{"compound": "PtAu2", "space_group": "C2/m, No. 12", "system": "+1.2% uniaxial deformation along [100]", "method": "r²SCAN", "remark": "without LO-TO splitting", "maximum zone-center phonon frequency (no LO-TO splitting) [cm⁻¹]": 156}
{"compound": "Sr2TiSnO6", "space_group": "C2/m, No. 12", "method": "r²SCAN", "remark": "without LO-TO splitting", "maximum zone-center phonon frequency (no LO-TO splitting) [cm⁻¹]": 804}
{"compound": "InAlBP3", "space_group": "P3m1", "method": "PBEsol", "remark": "without LO-TO splitting", "maximum zone-center phonon frequency (no LO-TO splitting) [cm⁻¹]": 700}
{"compound": "Y2CoPtB", "space_group": "P4/mmm, No. 123", "system": "(110)-plane biaxial strain: +3%", "method": "r²SCAN", "remark": "without LO-TO splitting", "maximum zone-center phonon frequency (no LO-TO splitting) [cm⁻¹]": 640}
{"compound": "Hf3C2", "space_group": "P-3m1, No. 164", "method": "PBEsol", "remark": "without LO-TO splitting", "maximum zone-center phonon frequency (no LO-TO splitting) [cm⁻¹]": 598}
{"compound": "HfMnAu4", "space_group": "C2/m, No. 12", "method": "PET-OMat-S (machine-learned potential)", "remark": "without LO-TO splitting", "maximum zone-center phonon frequency (no LO-TO splitting) [cm⁻¹]": 178}
{"compound": "CaGeN", "space_group": "P4/nmm, No. 129", "method": "r²SCAN", "remark": "without LO-TO splitting", "maximum zone-center phonon frequency (no LO-TO splitting) [cm⁻¹]": 751}
{"compound": "ordered W0.5Mo0.5S2", "space_group": "Amm2, No. 38", "method": "GFN1-xTB (tight binding)", "remark": "doubtful: it relaxed to a cell whose proportions differ from the given one's by over 8%; without LO-TO splitting", "maximum zone-center phonon frequency (no LO-TO splitting) [cm⁻¹]": 430}
{"compound": "ZrMoS4", "space_group": "Pm, No. 6", "method": "GFN1-xTB (tight binding)", "remark": "doubtful: it relaxed to a cell whose proportions differ from the given one's by over 8%; without LO-TO splitting", "maximum zone-center phonon frequency (no LO-TO splitting) [cm⁻¹]": 339}
{"compound": "WSn2SSe5", "space_group": "P3m1, No. 156", "method": "r2SCAN+rVV10", "remark": "without LO-TO splitting", "maximum zone-center phonon frequency (no LO-TO splitting) [cm⁻¹]": 337}
{"compound": "zinc-blende BeSe", "system": "(111)-plane biaxial strain: -2.4%", "method": "CAM-B3LYP", "remark": "without LO-TO splitting", "maximum zone-center phonon frequency (no LO-TO splitting) [cm⁻¹]": 548, "experiment": "BeSe (F-43m): highest zone-centre phonon 501 cm⁻¹ (film, Raman scattering)"}
{"compound": "Cd4MgZnSe5Te", "space_group": "Cm, No. 8", "system": "(001)-plane biaxial strain: -2%", "method": "PBEsol", "remark": "without LO-TO splitting", "maximum zone-center phonon frequency (no LO-TO splitting) [cm⁻¹]": 304}
{"compound": "ordered Si0.5Ge0.5", "space_group": "Pnnm, No. 58", "method": "PET-OMAD-S (machine-learned potential)", "remark": "without LO-TO splitting", "maximum zone-center phonon frequency (no LO-TO splitting) [cm⁻¹]": 462, "experiment": "Si0.5Ge0.5 (diamond-type random alloy, Fd-3m): highest zone-centre phonon 490 cm⁻¹ (film, 300 K, Raman scattering)"}
{"compound": "heazlewoodite (Ni3S2)", "method": "r²SCAN", "remark": "without LO-TO splitting", "maximum zone-center phonon frequency (no LO-TO splitting) [cm⁻¹]": 357, "experiment": "highest zone-centre phonon 351 cm⁻¹ (Raman)"}
{"compound": "Au3GaAlSb5", "space_group": "R3m, No. 160", "method": "r²SCAN", "remark": "without LO-TO splitting", "maximum zone-center phonon frequency (no LO-TO splitting) [cm⁻¹]": 320}
{"compound": "Ag2CdSiS4", "space_group": "Pmn21", "system": "+2.4% shear strain between [010] and [100]", "method": "PBEsol", "remark": "without LO-TO splitting", "maximum zone-center phonon frequency (no LO-TO splitting) [cm⁻¹]": 512}
{"compound": "rock-salt TiN", "space_group": "Fm-3m, No. 225", "system": "(111)-plane biaxial strain: +2%", "method": "PET-MAD-S 1.6 (machine-learned potential)", "remark": "without LO-TO splitting", "maximum zone-center phonon frequency (no LO-TO splitting) [cm⁻¹]": 513}
{"compound": "antifluorite Mg2C", "system": "(001)-plane biaxial strain: +3%", "method": "r2SCAN+D4", "remark": "without LO-TO splitting", "maximum zone-center phonon frequency (no LO-TO splitting) [cm⁻¹]": 387}
{"compound": "SO2", "space_group": "Aea2, No. 41", "system": "under 3 GPa", "method": "rVV10", "remark": "without LO-TO splitting", "maximum zone-center phonon frequency (no LO-TO splitting) [cm⁻¹]": 1213, "experiment": "SO2 (Aea2) at ambient pressure: highest zone-centre phonon 1322 cm⁻¹ (infrared absorption)"}
{"compound": "TlVOBr3Cl", "space_group": "P1, No. 1", "method": "rVV10", "remark": "without LO-TO splitting", "maximum zone-center phonon frequency (no LO-TO splitting) [cm⁻¹]": 874}
{"compound": "TiMoS2Se2", "space_group": "P-6m2, No. 187", "method": "LDA", "remark": "without LO-TO splitting", "maximum zone-center phonon frequency (no LO-TO splitting) [cm⁻¹]": 397}
{"compound": "RhPt3", "space_group": "Pmmm, No. 47", "method": "PBEsol", "remark": "without LO-TO splitting", "maximum zone-center phonon frequency (no LO-TO splitting) [cm⁻¹]": 210}
{"compound": "GaAl2BP4", "space_group": "R3m, No. 160", "system": "same cell size and shape as GaAl2BAs4", "method": "PBEsol", "remark": "without LO-TO splitting", "maximum zone-center phonon frequency (no LO-TO splitting) [cm⁻¹]": 656}
{"compound": "W2TaAl3", "space_group": "Cmmm", "method": "HISS", "remark": "without LO-TO splitting", "maximum zone-center phonon frequency (no LO-TO splitting) [cm⁻¹]": 354}